DFT results

- Ca3SiO in Pm-3m: DFT-r2SCAN volume per atom 20.9 Å^3/atom [expt.: Ca3SiO (Pnma): volume 20.98 Å³/atom (diffraction)]
- MnFe2F8 in I-42m: DFT-HSE06 (remark: not the ground state) volume per atom 11.7 Å^3/atom
- TaNb3Ru2 in Amm2: DFT-r2SCAN volume per atom 16.5 Å^3/atom
- KZnP in P63/mmc: DFT-HSE06 volume per atom 24.7 Å^3/atom [expt.: volume 24.48 Å³/atom (diffraction)]